DFT results

Crystal, Symmetry, System, Functional, Remark, Result, experimental value
Er5TlGa2, "I4/mcm, tetragonal", -, r²SCAN, -, shear modulus 43 GPa; Young's modulus 105 GPa, -
tantalum oxyphosphate (TaO(PO4)), "P4/n, tetragonal", -, r²SCAN, -, volume 11.8 Å³/atom, TaO(PO4) (P21/c): volume 14.08 Å³/atom (diffraction)
Li5V12O30, C2/m, -, r²SCAN, the magnetic order is undecided, net magnetic moment 0.11 μB/atom, -
Ti2BN, "P-3m1, trigonal", (10-13)-oriented surface, RPBE, -, adsorption energy of H by RPBE -0.75 eV, -
Na2Sc3Cu4Sn4, "R-3m, rhombohedral", -, r²SCAN+rVV10, -, formation energy -0.42 eV/atom, -
GdGa2, P6/mmm, (11-20) surface, r²SCAN, -, surface energy 1.40 J/m2, -
Ta4Hg2GaC2, P63/mmc, -, r²SCAN, -, shear modulus 81 GPa; Young's modulus 209 GPa, -
zinc silicate phase IV, -, -, r²SCAN, -, depth of the self-trapped hole's level 1.75 eV; hole self-trapping energy 0.60 eV, -
Li4Ho3ScTe8, "R-3m, rhombohedral", -, r²SCAN+rVV10, -, bulk modulus 39 GPa, -
NaGdZn6V16O48, "C2, monoclinic", -, r²SCAN, the magnetic order is undecided, largest atomic moment 6.83 μB; magnetisation 0.10 T; lead of parallel spins over the best other order 0.0 meV per magnetic atom, -
Ba5PtTi24O54, "Pmm2, orthorhombic", -, r²SCAN, -, volume 12.4 Å³/atom, -
Al4SbAs3, "P63mc, hexagonal", -, HSE, -, calculated band gap 1.74 eV, -